Simulation summary

Calculations on wurtzite AlN (space group P6₃mc, hexagonal) with DFT-PBE yield an elastic tensor component C44 of 111.3 GPa, a ν (Hill average) of 0.242, a polycrystalline longitudinal elastic wave velocity v_l of 10.52 km/s, a transverse wave speed c_T in a polycrystalline solid of 6.137 km/s and a Θ_D (elastic) of 921.2 K. Measurements on it find a C44 of 120 GPa (wurtzite, 300 K), a Poisson's ratio of 0.25 (ceramic, 298 K), a longitudinal speed of sound of 10.72 km/s (ceramic, hot pressed, 2 um grains, 1% voids), a transverse speed of sound of 6.4 km/s (from the single-crystal elastic constants) and a Debye temperature of 1150 K (wurtzite).
With PET-OMat-S (machine-learned potential), we obtain for Sc3In5BAl3N12 (space group P31m) an elastic tensor component C44 of 47.03 GPa, a maximum zone-centre vibrational frequency of the computational cell of 745.9 1/cm, a ν (Hill average) of 0.317, a polycrystalline longitudinal elastic wave velocity v_l of 6.696 km/s, a transverse wave speed c_T in a polycrystalline solid of 3.465 km/s and a Θ_D (elastic) of 488.3 K.
With PET-MAD-S 1.6 (machine-learned potential), we obtain for tin silicide (SnSi₅) (space group I4̄m2, tetragonal) an elastic tensor component C44 of 56.88 GPa.
Calculations on RhCo (space group P-6m2) with SevenNet-l3i5 (machine-learned potential) yield an elastic tensor component C44 of 67.83 GPa.
Calculations on Hf3C2N (space group I4/mmm) with PET-OMat-S (machine-learned potential) yield an elastic tensor component C44 of 163.8 GPa, a ν (Hill average) of 0.205, a polycrystalline longitudinal elastic wave velocity v_l of 6.116 km/s, a transverse wave speed c_T in a polycrystalline solid of 3.724 km/s and a Θ_D (elastic) of 531.4 K.
With SevenNet-l3i5 (machine-learned potential), we obtain for cesium silver oxide (CsAgO) (space group I4/mmm, tetragonal) an elastic tensor component C44 of 6.16 GPa, a ν (Hill average) of 0.332, a polycrystalline longitudinal elastic wave velocity v_l of 2.614 km/s, a transverse wave speed c_T in a polycrystalline solid of 1.311 km/s and a Θ_D (elastic) of 143.1 K.
With DFT-PBEsol, we obtain for Al2CO (space group R3m) an elastic tensor component C44 of 70.27 GPa, a ν (Hill average) of 0.320, a polycrystalline longitudinal elastic wave velocity v_l of 8.777 km/s, a transverse wave speed c_T in a polycrystalline solid of 4.514 km/s and a Θ_D (elastic) of 668.9 K.
Calculations on manganese niobium carbide (MnNbC₂) (space group P6₃/mmc, hexagonal) with MACE-MPA-0 (machine-learned potential) yield an elastic tensor component C44 of 104.0 GPa, a ν (Hill average) of 0.329, a polycrystalline longitudinal elastic wave velocity v_l of 7.872 km/s, a transverse wave speed c_T in a polycrystalline solid of 3.976 km/s and a Θ_D (elastic) of 619.0 K.